Calculated properties

Formula & Symmetry & Case & observed & Theory & Remark & Result \\
\hline
ReMoO6 & P4/mmm & - & - & GGA-PBE & - & density of states within about 0.4 eV of the Fermi level 0.164 states/eV per atom \\
trigonal Sn2GeSe6 & P-31m, trigonal & atomically thin sheet, 3-layer & - & SevenNet-0+D3(BJ) (machine-learned potential) & - & cleavage energy 0.30 J/m2 \\
triclinic InScSiGeO7 & P1, triclinic & - & - & WC & doubtful & hole mass (harmonic mean over directions) 2.165 m_e \\
LaYAl2O6 & R32 & - & - & DFT-LDA & doubtful: it includes the strain energy of another functional's geometry & energy of mixing from LaAlO3 and YAlO3 in the R-3c structure 17.30 meV/atom \\
tetragonal zinc oxide(1 0 0) & P42/mnm, tetragonal & film 11.0 angstroms in thickness & - & r2SCAN meta-GGA & - & surface energy 0.77 J/m2 \\
ScAl3N4 & Cm & - & - & GGA-PBEsol & - & lattice constant a 11.55 Å; lattice constant b 3.209 Å; lattice constant c 5.605 Å; density 3.329 g/cm³; mean distance to the nearest neighbour 1.912 Å; mean distance from Sc to its 4 nearest neighbours 2.038 Å \\
hexagonal ordered InSe0.5S0.5 & P63mc, hexagonal & atomically thin sheet, 2-layer & - & rVV10 & - & mean electron mass 0.17 m_e \\
rhombohedral antimony(III) telluride & R-3m, rhombohedral & atomically thin sheet, layer number N = 1 & - & PBE+D3(BJ) & - & ionization energy 4.89 eV \\
monoclinic SiAsPO7 & P21, monoclinic & - & - & GGA-PBE & doubtful: it includes the strain energy of another functional's geometry & energy of mixing from SiP2O7 and SiAs2O7 in the P21/c structure 5.836 meV/atom \\
monoclinic Mo2WS6 & Cm, monoclinic & - & - & PBE+D3(BJ) & - & lattice constant a 12.14 Å; lattice constant b 3.154 Å; lattice constant c 9.437 Å \\
orthorhombic CuPt2Co(1 1 0) & Pmmm, orthorhombic & film 8.6 angstroms in thickness & - & r2SCAN meta-GGA & - & calculated band gap 0.00 eV \\
tetragonal Ta7ZrC8 & I4/mmm, tetragonal & - & - & GGA-PBEsol & - & density of states within about 0.4 eV of the Fermi level 0.307 states/eV per atom \\
trigonal AlTlPAs(11-20) & P3m1, trigonal & film 4.1 angstroms in thickness & - & optB86b-vdW & - & calculated smallest direct gap 1.871 eV \\
Ga4PAsSb2 & Cm & (010) surface, 6.2 Å film & - & HSE06@PBE & - & calculated smallest direct gap 0.948 eV \\
fluorite-type lead(II) fluoride & - & - & band gap 5.0 eV (CaF2 type, approximate) & HSE06@PBE & - & calculated smallest direct gap 5.795 eV \\
Hf2Au & I4/mmm & (001) surface, 5.8 Å film & - & DFT-LDA & - & work function 4.20 eV \\
TaW & Cmmm & (100) surface, 4.8 Å film & - & EAM (force field) & - & surface energy 2.65 J/m2 \\
trigonal ordered W0.5Mo0.5N & P3m1, trigonal & - & - & PET-MAD-S 1.6 (machine-learned potential) & without LO-TO splitting & top optical phonon 724 cm-1 \\
zincblende tin carbide & - & N(C) center, site fraction 1/16 & - & PBE+D3(BJ) & doubtful & net spin moment of the cell 0.008 μB; largest spin moment on one atom 0.000 μB \\
B3 titanium carbide & - & neutral Ti(i) center, 54-atom supercell & - & GGA-PBEsol & - & largest shift of a host atom 0.232 Å \\
PbTiO3 & R3m & - & PbTiO3 (P4mm): volume 12.68 Å³/atom (298 K, diffraction) & GGA-PBE & - & volume 12.9 Å³/atom \\
PtZr2Se2S4 & - & atomically thin sheet & - & DFT-LDA & doubtful: it includes the strain energy of another functional's geometry & energy of mixing from Zr3Se2S4 and Pt3Se2S4 as such sheets 67.73 meV/atom \\
monoclinic ordered PbSi0.5Ge0.5O3 & Cm, monoclinic & - & - & DFT-LDA & - & energy of formation -1.77 eV/atom \\
rutile hafnia(1 0 0) & - & film 7.2 angstroms in thickness & HfO2 (phase not stated): electron affinity 2.7 eV & GGA-PBEsol & - & electron affinity 3.79 eV \\